Simulation summary

GW (G0W0@PBE) gives zinc-blende SiGe (F-43m) a theoretical smallest direct gap of 2.873 eV.

In experiments on BN (hexagonal (h-BN), P63/mmc), the smallest direct gap is 6.4 eV (film, 300 K, photocurrent spectroscopy). rev-vdW-DF2 predicts that h-boron nitride (P6₃/mmc) (+2% [11̄00] uniaxial strain, lateral dimensions fixed) has a theoretical smallest direct gap of 3.426 eV.

When unstrained SiO2 (P42/mnm) is measured, the optical gap is 8.75 eV (single crystal, 290 K, optical absorption threshold). LDA gives SiO2 (I4/mmm) (-3% uniaxial strain along [100]) a theoretical smallest direct gap of 5.321 eV.

When Tl3AsSe3 (R3m) at ambient pressure is measured, the band gap is 1.3 eV. HSE06@PBE predicts that Tl₃AsSe₃ (thallium arsenic selenide) (R3m) (under an applied pressure of 2 GPa) has a theoretical smallest direct gap of 0.783 eV.